Calculated properties

| compound | space group | case | theory | remark | result | lab value |
|---|---|---|---|---|---|---|
| Hf3Zr3N4 | Cm | - | PBEsol | - | average bond length from Hf to its 3 closest atoms 2.213 Å | - |
| Sb4SSe3Te2 | Cm | - | r²SCAN+D3(BJ) | - | lattice parameter a 19.73 Å; b-axis length 4.088 Å; cell parameter along the c axis 7.080 Å; ρ 5.926 g cm⁻³; average nearest-neighbor distance 2.841 Å; lattice parameter β (conventional cell) 97.00 degrees | - |
| Tl2Ga2SeTe3 | Fmm2 | - | PBEsol | - | lattice parameter a 6.660 Å; b-axis length 11.61 Å; cell parameter along the c axis 11.76 Å | - |
| TiTaO4 (110) | I41md | 4.8 Å film | r²SCAN | - | CBM depth below vacuum 4.05 eV | - |
| ordered Sc0.75In0.25N (11-20) | R-3m | 6.4 Å film | PBEsol | - | computed smallest direct gap 1.080 eV | - |
| CuAu-ordered GaAs0.5Sb0.5 | - | neutral antimony vacancy (VSb), 32-atom cell | PBE | - | computed energy separation between the highest filled and lowest empty states 0.000 eV | - |
| GaAs | I-4m2 | sulfur-for-arsenic substitution (SAs), under -3% of biaxial strain in the (001) plane, 1 in 16 | optB86b-vdW | doubtful: it includes the strain energy of another functional's geometry | substitution energy 0.05 eV | - |
| MgNiH3 | Pm-3m | - | SCAN | - | mean atomic volume 7.2 Å^3/atom | - |
| Mg4SeTe3 | Cm | (010) surface, 6.8 Å film | PBE | - | E_surf 0.32 J/m2 | - |
| Sc4O3SeS2 | C2 | - | SevenNet-l3i5 (machine-learned potential) | - | isotropic aggregate VS 2.970 km/s; Debye temperature ΘD from the average sound velocity 390.1 K | - |
| In3GaAl2P2As4 | P1 | - | PBEsol | - | direction-averaged hole mass mh (harmonic mean) 0.130 m_0; ΔE_mix vs. Cm In2AlPAs2 and Cm Ga2AlPAs2 5.174 meV per atom | - |
| hexagonal La2O3 | - | neutral lanthanum vacancy (VLa), 30-atom cell, O-rich | PBE | doubtful: it includes the strain energy of another functional's geometry | E_f 3.89 eV | - |
| ordered Hf0.75Zr0.25O2 | Pmm2 | yttrium-for-hafnium substitution (YHf) (site 1 of 2), 1 in 6 | LDA | - | lattice parameter a 3.580 Å; b-axis length 7.164 Å; cell parameter along the c axis 5.084 Å; average nearest-neighbor distance at the 8-coordinate dopant site 2.289 Å; change in average atomic volume 2.137 % | - |
| Mg6S5Se | P3m1 | neutral Mg interstitial, 36-atom cell | HSE06@PBE | - | computed max. energy gap near EF 2.709 eV; computed energy separation between the highest filled and lowest empty states 1.278 eV | - |
| ordered Mg0.8Zn0.2S (100) | C2/m | 15.9 Å film | HSE06@PBE | - | CBM depth below vacuum 3.43 eV | - |
| RbO3Cl | R3m | - | MACE-MPA-0 (machine-learned potential) | - | mean atomic volume 19.9 Å^3/atom | volume = 17.51 Å³/atom (diffraction) |
| AlPS2Se2 | P-4 | neutral phosphorus vacancy (VP), 24-atom cell | PBE+D3(BJ) | - | average outward breathing displacement of the defect's nearest neighbours -0.367 Å; greatest distance moved by any host atom 0.753 Å | - |
| La3Sc | Imm2 | - | PBEsol | - | lattice parameter a 3.588 Å; b-axis length 11.55 Å; cell parameter along the c axis 6.106 Å; ρ 6.058 g cm⁻³; average nearest-neighbor distance 3.468 Å; closest atom–atom distance 3.451 Å | - |
| Pt3S2Se4 | P3m1 | neutral platinum vacancy (VPt) (site 2 of 3), 36-atom cell, from the pure elements | MACE-MPA-0 (machine-learned potential) | doubtful: it includes the strain energy of another functional's geometry | E_f 2.04 eV | - |
| Y2TaNbO8 | C2 | neutral oxygen vacancy (VO) (site 1 of 4), 24-atom cell | HSE06@PBE | - | computed max. energy gap near EF 3.342 eV; computed energy separation between the highest filled and lowest empty states 1.976 eV | - |
| diamond cubic Si (001) | Fd-3m | 9.5 Å film, hydrogen-capped | r²SCAN | - | computed smallest direct gap 1.536 eV | bulk Si (Fd-3m): smallest direct gap = 3.4 eV (298 K, at Γ) |
| Cd2ZnSTe2 | P3m1 | In substituting for Zn, 1 in 4 | PBEsol | - | lattice parameter a 4.369 Å; cell parameter along the c axis 10.71 Å; average nearest-neighbor distance at the 4-coordinate dopant site 2.830 Å; change in average atomic volume 3.121 % | - |
| Ga6P5As | P3m1 | neutral phosphorus vacancy (VP) (site 2 of 5), 36-atom cell | r²SCAN | - | computed energy separation between the highest filled and lowest empty states 0.000 eV | - |
| cubic SrSi2 | - | - | r²SCAN | - | lattice parameter a 6.540 Å | a = 6.54 Å (SrSi2 type) |